RbGdP4O12 (P21/c): theory against experiment

Volume. Calculations give 13.63 Å³/atom with DFT-r2SCAN. Measurements give 13.69 Å³/atom (298 K, diffraction).